Calculated properties

formula, space group, case, method, mean atomic volume [Å^3/atom], experiment
rock-salt CsBr, Fm-3m, -, PBE, 50, -
HfTiSi2, Pmc21, -2% uniaxial strain along [010], PBEsol, 16, -
hexagonal TiMoSe4, "P-6m2, No. 187", uniaxial strain ε = +0.75% along [0001], PBE+D3(BJ), 20, -
tetragonal MoTiTe4, "P4/mmm, No. 123", -, SevenNet-0 (machine-learned potential), 26, -
rhombohedral ordered GaTe0.5Se0.5, "R3m, No. 160", under biaxial strain of -0.75% in the (0001) plane, r2SCAN+D3(BJ), 27, -
BaYSiH, P-6m2, -, PET-OMat-S (machine-learned potential), 25, -
tetragonal ScBa2NbO6, "P4/mmm, No. 123", under biaxial strain of +3% in the (001) plane, PBE, 15, -
rhombohedral ordered Sn0.375Si0.125Ge0.5, "R3, No. 146", under biaxial strain of -1% in the (0001) plane, r²SCAN, 24, -
CoNi2Cu3, Pmmm, -, PBE, 11, -
orthorhombic BiInS2Te, "Imm2, No. 44", -, PET-OMat-S (machine-learned potential), 39, -
trigonal In6PAs3Sb2, "P3m1, No. 156", under biaxial strain of -1.2% in the (0001) plane, PET-MAD-S 1.6 (machine-learned potential), 30, -
trigonal MgCo2O3, "P3m1, No. 156", -, PET-OMat-S (machine-learned potential), 12, -
tetragonal SrSnO3 (strontium stannate), "P4/mbm, No. 127", under biaxial strain of -1.5% in the (001) plane, MACE-MPA-0+D3(BJ) (machine-learned potential), 13, unstrained SrSnO3 (Pnma): volume = 13.13 Å³/atom (diffraction)
TiNbVN3, C2/m, -, PBE, 10, -
GaAlO3, R32, -2.4% biaxial strain in the (11-20) plane, PBEsol, 9, -
triclinic NaHZnP2O7, "P-1, No. 2", uniaxial strain ε = +1.5% along [100], SevenNet-l3i5 (machine-learned potential), 11, unstrained NaHZnP2O7 (P-1): volume = 10.75 Å³/atom (diffraction)
tetragonal Na3CuO3, "P42/mnm, No. 136", under biaxial strain of -0.75% in the (110) plane, PBEsol, 13, unstrained Na3CuO3 (Cmce): volume = 12.85 Å³/atom (diffraction)
monoclinic ordered Ge0.75Sn0.25, "P21/m, No. 11", under biaxial strain of +0.8% in the (001) plane, r²SCAN, 26, -
InPS4, I-4, +2% biaxial strain in the (001) plane, SevenNet-0 (machine-learned potential), 26, unstrained InPS4 (I-4): volume = 23.87 Å³/atom (diffraction)
rhombohedral Sc2RuBiO6, "R3, No. 146", under biaxial strain of +1.5% in the (0001) plane, PBE, 13, -
rhombohedral RbNbN2, "R-3m, No. 166", -, r²SCAN, 15, -
AlP, P-6m2, -, SevenNet-l3i5 (machine-learned potential), 17, -
trigonal Ge7Si5, "P3m1, No. 156", under biaxial strain of +1.5% in the (10-10) plane, PBEsol, 22, -
CdHgS2, R3m, -, PBE+D3+SOC, 25, -
tetragonal LiBiHf2O6, "P4/mmm, No. 123", -, r²SCAN, 14, -
monoclinic SnPbGe2Se4, "Pm, No. 6", under biaxial strain of +1.5% in the (001) plane, rVV10, 28, -
orthorhombic Co2NiCu, "Imm2, No. 44", -, PBEsol, 11, -
NbVO4, Cmmm, -, PBE, 11, -
orthorhombic ZrWC2, "Pmm2, No. 25", uniaxial strain ε = -2% along [001], PBE, 12, -
orthorhombic Ba3Ti2SnO9, "Cmmm, No. 65", pressurized to 5 GPa, rigid-ion Morse (force field), 13, -
hexagonal ordered Si0.5Ge0.5, "P-6m2, No. 187", under biaxial strain of +0.8% in the (0001) plane, MACE-MPA-0 (machine-learned potential), 22, -
tetragonal MgIn2Te4 (magnesium indium telluride), "I-4, No. 82", -, PBEsol, 35, -